DFT results

Calculations on cesium sodium copper arsenide (CsNa₂Cu₃As₂) (R3̄m) with HSE06 yield a computed band gap Eg of 1.04 eV. Calculations on β-Si3N4 (P63/m) with HSE06 yield a computed band gap Eg of 5.77 eV. In the lab, Si3N4 (amorphous) shows a band gap of 5.0 eV (stoichiometric). Calculations on Tl2HgS2 (Pbam) with HSE06 yield a computed band gap Eg of 1.36 eV. With HSE06, we obtain for BaCu2SnSe4 (Ama2) a computed band gap Eg of 1.57 eV. Experiment gives it a band gap of 1.72 eV (orthorhombic). Calculations on Li2BaGeS4 (I-42m) with DD-r2SCANH with spin-orbit coupling yield a computed band gap Eg of 3.96 eV. Experimentally, Li2BaGeS4 (I-42m) has a band gap of 3.66 eV (powder). Calculations on tantalum nickel sulfide (Ta₂Ni₃S₈) (Pbam) with HSE06 yield a computed band gap Eg of 1.09 eV. Calculations on SrHfN2 (P4/nmm) with HSE06 yield a computed band gap Eg of 2.65 eV. Calculations on barium arsenide (BaAs₂) (P2₁/c) with HSE06 yield a computed band gap Eg of 0.91 eV. Calculations on 1T-CCl₂Lu₂ with HSE06 yield a computed band gap Eg of 1.67 eV. With r2SCAN+rVV10, we obtain for sodium titanium oxide (Na₂TiO₃) (P2₁/c) a computed band gap Eg of 4.13 eV. With r2SCAN, we obtain for lanthanum actinium oxide (LaAcO₂) (P4/mmm) a computed band gap Eg of 0.00 eV. With r2SCAN+rVV10, we obtain for cesium silver phosphide (CsAgP₂) (Pcca) a computed band gap Eg of 0.59 eV. With HSE06, we obtain for Mg2Hg3(AsO4)2 (P-1) a computed band gap Eg of 1.94 eV. Calculations on AuCl₆IRb₂ (Cmmm) with r2SCAN+rVV10 yield a computed band gap Eg of 0.43 eV. Calculations on Ca₅HP₃ (P6₃/mcm) with HSE06 yield a computed band gap Eg of 1.33 eV. With r2SCAN+rVV10, we obtain for Lu₂MgPo₄ (P2/m) a computed band gap Eg of 0.49 eV.